1. RuS$_{2}$ (P4$_{2}$/mnm, No. 136): RPA@r2SCAN formation energy -0.37 eV/atom; vs measured: RuS2 (Pa-3): formation enthalpy = -205.9 kJ/mol (298 K)
2. ordered Cd$_{0.75}$Zn$_{0.25}$S$_{0.75}$Te$_{0.25}$ (R3m, No. 160): r2SCAN+rVV10 formation energy -0.75 eV/atom
3. Mg$_{2}$AgAlS$_{4}$ (I$\bar{4}$2m, No. 121): r2SCAN+D3(BJ) formation energy -1.34 eV/atom
4. ordered W$_{0.5}$Mo$_{0.5}$Pt (Pmm2, No. 25): PET-OMAD-S (machine-learned potential) formation energy -0.31 eV/atom
5. MoAu4 (R-3m): DFT-r2SCAN formation energy 0.14 eV/atom
6. AlIn$_{2}$Se$_{2}$P$_{2}$ (C2/m, No. 12): RPA@r2SCAN formation energy -0.28 eV/atom
7. rhombohedral BiSc2NaO6 (R3, #146): WC (remark: doubtful: it includes the strain energy of another functional's geometry) formation energy -2.37 eV/atom
8. MgCdVO4 (Cm): DFT-r2SCAN formation energy -2.21 eV/atom